Computed values

Task: estimate the HSE result for the (11-20) face of ordered In₀.₇₅Ga₀.₂₅As₀.₂₅Sb₀.₇₅ (space group R3m, no. 160) (11.2 Å slab).
Answer: theoretical band gap Eg 1.02 eV

Q: What does HSE give for the (001) face of CaCo₄In₆ (space group I-42m, no. 121) (14.3 Å slab)?
A: The theoretical band gap Eg is 0.00 eV.

Q: What does HSE06+D3 give for MgPb₂I₆ (space group C2/m, no. 12)?
A: The theoretical band gap Eg is 3.18 eV.

As measured, bulk TaP (I41md) has a band gap of 0 eV (metallic, no gap).
Q: What does HSE give for the (100) face of TaP (space group I4₁md, no. 109) (8.3 Å slab)?
A: The theoretical band gap Eg is 0.00 eV.

Task: estimate the LDA result for the (110) surface of AuInSb (space group F-43m) (11.8 Å film).
Answer: theoretical band gap Eg 0.00 eV

Task: estimate the HSE result for the (010) face of MgPb₂SSe₂ (space group Imm2, no. 44) (11.8 Å slab).
Answer: theoretical band gap Eg 1.44 eV

Task: estimate the rMS-RPBEl result for Ti₂Ta₂C₃ (space group C2/m, no. 12).
Answer: theoretical band gap Eg 0.00 eV

Task: estimate the HSE03 result for the (010) face of ordered In₀.₂Ga₀.₂Al₀.₆Sb (space group Cm, no. 8) (6.6 Å slab).
Answer: theoretical band gap Eg 0.48 eV

Task: estimate the HISS+SOC result for La3Al4Ge2 (space group C2/m).
Answer: theoretical band gap Eg 0.00 eV

Q: What does r²SCAN give for LiHg₂GaTe₄ (space group I-42m, no. 121)?
A: The theoretical band gap Eg is 0.82 eV.

Task: estimate the DD-RSH-CAM result for BeCd₂ZnTe₄ (space group Cm, no. 8).
Answer: theoretical band gap Eg 2.07 eV

Task: estimate the r2SCAN+rVV10 result for the (100) surface of CoPt3 (space group I4/mmm) (3.8 Å film).
Answer: theoretical band gap Eg 0.00 eV

Q: What does HSE give for a thin (010)-oriented layer of Zr₂ZnAl (thickness ≈ 8 Å, indices referred to the ordered cell, Sn substituted for the outermost Al)?
A: The theoretical band gap Eg is 0.00 eV.

Q: What does r²SCAN give for the (001) face of MgZrRh (space group Pnma, no. 62) (8.2 Å slab)?
A: The theoretical band gap Eg is 0.00 eV.

Q: What does HSE06+D3 give for In₃Al₃SeSTe₄ (space group Cm, no. 8)?
A: The theoretical band gap Eg is 1.98 eV.

Task: estimate the r²SCAN result for the (110) face of Y₂CoAg (space group P4/mmm, no. 123) (9.5 Å slab).
Answer: theoretical band gap Eg 0.00 eV

Q: What does HISS give for Ti₆Ta₂Mo (space group P-3, no. 147)?
A: The theoretical band gap Eg is 0.00 eV.

Task: estimate the HSE result for the (11-20) face of LiAgC₂ (space group P-6m2, no. 187) (3.8 Å slab).
Answer: theoretical band gap Eg 3.87 eV

Task: estimate the vdW-DF3-opt2 result for the (101) surface of YCu4Al2 (space group I4/mmm) (7.9 Å film).
Answer: theoretical band gap Eg 0.00 eV

Task: estimate the HSE result for the (100) surface of Pd2Au2Bi (space group P4/mbm) (10.8 Å film).
Answer: theoretical band gap Eg 0.00 eV

Task: estimate the PBEsol+DMFT result for a thin (110)-oriented layer of TiNiGe (thickness: approx. 8 Å, indexing: ordered cell).
Answer: theoretical band gap Eg 0.00 eV

Q: What does HLE16 give for the (010) surface of Cu2O3 (space group Fdd2) (14.9 Å film) (remark: doubtful: the gap is so narrow that the bands may be crossed or inverted)?
A: The theoretical band gap Eg is 0.08 eV.

Q: What does HSE give for Cu₂ZnSnSe₂Te₂ (space group Fmm2, no. 42) (remark: doubtful)?
A: The theoretical band gap Eg is 0.30 eV.

Q: What does mBJ give for MgWN₂ (space group P6₃/mmc, no. 194)?
A: The theoretical band gap Eg is 1.39 eV.